DFT results

CuAgBr2 (R3m)
functional: PET-OMAD-S (machine-learned potential)
energy of formation: -0.32 eV per atom

CaF2-type nickel disilicide
functional: r²SCAN
lattice constant a: 5.388 Å
measured: a = 5.393 Å (CaF2 type)

zinc monoxide (ZnO) (No. 136), (100) facet, 5.5 Å film
functional: WC
computed band gap: 1.74 eV
measured: bulk ZnO (wurtzite, P63mc): band gap = 3.38 eV

MnP-type platinum monogermanide (No. 62), Ga dopant on a Ge site, 1 in 16
functional: PBEsol
lattice constant a: 5.727 Å
lattice constant b: 3.696 Å
lattice constant c: 6.095 Å
mean distance from the doped site to its 6 nearest neighbours: 2.593 Å
change in volume per atom: -0.331 %